DFT results

Formula & Symmetry & System & measured & Method & Remark & Result \\
\hline
trigonal Ga4SeS3 & P3m1, No. 156 & - & - & PET-OMAD-S+D3(BJ) (machine-learned potential) & - & mean atomic volume 21 Å³/atom \\
tetragonal Pt2In3Ga & P-4m2, No. 115 & at 1.5 GPa & - & revPBE & - & mean atomic volume 22 Å³/atom \\
rhombohedral ZrV3C4 & R-3m, No. 166 & - & - & PBE & - & mean atomic volume 10 Å³/atom \\
cubic cesium chloride & Pm-3m, No. 221 & -4.5% biaxial strain parallel to (110) & CsCl (Pm-3m): highest zone-centre phonon 101 cm⁻¹ (film, far-infrared transmission) & AM05 & without LO-TO splitting & top zone-centre optical mode 128 cm^-1 \\
monoclinic Ge2STe & Cm, No. 8 & uniaxially strained by +2.4% along [100], zero transverse strain & - & PBE & - & total energy per atom referenced to zero strain 1.546 meV/atom; axial stress under uniaxial loading (tensile positive) 0.794 GPa \\
In4Ga2P5As & Pm & - & - & optB88-vdW & - & computed band gap 0.2 eV \\
orthorhombic Fe2Pt2PdNi3 & Pmm2, No. 25 & uniaxially strained by -4.5% along [001], zero transverse strain & - & vdW-DF-cx & - & net magnetization 1.1 Bohr magnetons per atom \\
YSi2TaO8 & I-4m2 & - & - & PBEsol & - & harmonic mean of the directional hole effective masses 2.323 m_0 \\
cubic STO & - & -0.8% biaxial strain parallel to (001) & unstrained SrTiO3 (Pm-3m): volume 11.85 Å³/atom (diffraction) & PBE & - & mean atomic volume 12 Å³/atom \\
trigonal In3PAs2 & P3m1, No. 156 & -1.5% biaxial strain parallel to (0001) & - & RPBE & - & total energy per atom referenced to zero strain 4.174 meV/atom; mean in-plane stress σ∥ (positive = tensile) -1.664 GPa \\
tetragonal Na4RhO4 & I4/m, No. 87 & - & - & PBE & - & mean atomic volume 14 Å³/atom \\
tetragonal YIn2AlN4 & I4/mmm, No. 139 & - & - & PBE & without LO-TO splitting & top zone-centre optical mode 578 cm^-1 \\
rhombohedral NaNbN2 & R-3m, No. 166 & +3% biaxial strain parallel to (0001) & - & PBEsol & - & total energy per atom referenced to zero strain 29.19 meV/atom; mean in-plane stress σ∥ (positive = tensile) 12.78 GPa \\
monoclinic Pt3Ag5 & Pm, No. 6 & - & - & SevenNet-0 (machine-learned potential) & - & bulk modulus 131 GPa \\
trigonal In2NSb & P3m1, No. 156 & - & - & r2SCAN & doubtful & density of states N(E) averaged over approximately EF ± 0.4 eV 0.265 states/eV per atom \\
orthorhombic Fe2Ni2O & Cmmm, No. 65 & -1.5% uniaxial strain parallel to [001] & - & PBEsol & - & mean atomic volume 10 Å³/atom \\
monoclinic HfSnSe4 & P2/m, No. 10 & - & - & PBE+D3(BJ) & - & average distance from the Sn site to its 6 nearest neighbors 2.735 Å \\
rhombohedral K2ClBr & R-3m, No. 166 & (0001) plane strained biaxially by +1%, remaining dimensions unchanged & - & GW (G0W0 from PBE) & - & computed direct gap Eg,dir 7.250 eV \\
rhombohedral GaAlP2 & R3m, No. 160 & - & - & PBEsol & - & density ρ 3.246 g/cm³; average distance from each atom to its closest neighbor 2.361 Å; unit cell dimension a 3.857 Å; c-axis length 18.90 Å; average distance from the P site to its 4 nearest neighbors 2.362 Å \\
beta-zirconium molybdate & - & -3% biaxial strain parallel to (010) & - & PET-OMat-S (machine-learned potential) & - & total energy per atom referenced to zero strain 9.990 meV/atom; mean in-plane stress σ∥ (positive = tensile) -3.493 GPa \\
TaNbMo2P4 & Pmm2 & - & - & MACE-MPA-0 (machine-learned potential) & - & mean atomic volume 15 Å³/atom \\
monoclinic CoZnO2 & Cm, No. 8 & (001) plane strained biaxially by -2.25%, remaining dimensions unchanged & - & PBEsol & - & average distance from each atom to its closest neighbor 1.901 Å; shortest O–X distance (X in the first shell) 1.877 Å; maximum distance from O to its first-shell neighbors 1.953 Å \\
hexagonal Ge3Hf3N8 & P-6, No. 174 & +2% biaxial strain parallel to (0001) & - & PBEsol & - & relative change in the (0001) interplanar spacing -1.195 % \\
wurtzite MgTe & P63mc & +2.4% biaxial strain in the (11-20) plane & unstrained MgTe (β, wurtzite, P63mc): band gap 3.49 eV (direct) & HSE06@PBE & - & computed band gap 2.8 eV \\